DFT results

With PET-OMAD-S (machine-learned potential), we obtain for Pb4SnSe5 [R-3m] (ε_biax = +0.5% in the (0001) plane) a cell volume per atom of 28.1 Å3/atom. Calculations on Fe2Pt3Ni3 [C2/m] (+2% biaxial strain in the (001) plane) with PBE yield a cell volume per atom of 13.5 Å3/atom. With LDA, we obtain for C15 ZrZn2 [Fd-3m] (at 4 GPa) a cell volume per atom of 15.0 Å3/atom. In the lab, ZrZn2 (Fd-3m) at ambient pressure shows a volume of 16.86 Å³/atom (diffraction). With PBEsol, we obtain for ZnMn2O4 [I4_1/amd] (ε_[001] = +2.4%, uniaxial) (remark: not the ground state) a cell volume per atom of 10.9 Å3/atom. Experiment gives unstrained ZnMn2O4 (I41/amd) a volume of 10.80 Å³/atom (diffraction). Calculations on In3AlSb4 [R3m] (ε_biax = +3% in the (0001) plane) with PET-OMat-S (machine-learned potential) yield a cell volume per atom of 36.4 Å3/atom. Calculations on BaPbHf2O6 [Pmm2] with PBEsol (remark: doubtful) yield a cell volume per atom of 14.2 Å3/atom. Calculations on SrHg2Si2 [Imm2] (ε_biax = -1.2% in the (001) plane) with SevenNet-l3i5 (machine-learned potential) yield a cell volume per atom of 23.1 Å3/atom. With PET-MAD-S 1.6+D3(BJ) (machine-learned potential), we obtain for alpha-GaN (ε_biax = -1% in the (0001) plane) a cell volume per atom of 11.1 Å3/atom. As measured, unstrained GaN (P63mc) has a volume of 11.52 Å³/atom (diffraction). Calculations on InGa3AlN5 [P1] (P1 chemical order, 80% hetero-pairs) with PET-OMAD-S (machine-learned potential) yield a cell volume per atom of 11.9 Å3/atom. Calculations on NiBi2 [P31m] with PBE yield a cell volume per atom of 25.3 Å3/atom. With PET-OMat-S+D3(BJ) (machine-learned potential), we obtain for Cd4S3Se [R3m] (ε_biax = +1% in the (0001) plane) a cell volume per atom of 26.3 Å3/atom. Calculations on Rb2GeSe3 [C2/m] (-1.6% uniaxial strain along [001]) with PBEsol yield a cell volume per atom of 33.3 Å3/atom. When unstrained Rb2GeSe3 (C2/m) is measured, the volume is 33.99 Å³/atom (diffraction). Calculations on Cd3HgZn2S6 [Cm] with r2SCAN yield a cell volume per atom of 23.5 Å3/atom. Calculations on RbKAu2 [Fm-3m] with MACE-MPA-0 (machine-learned potential) yield a cell volume per atom of 34.6 Å3/atom. With PBE+U, we obtain for Mg2FeOF4 [Cmcm] a cell volume per atom of 12.6 Å3/atom. With MACE-MPA-0 (machine-learned potential), we obtain for HfZr2S6 [Immm] a cell volume per atom of 20.4 Å3/atom.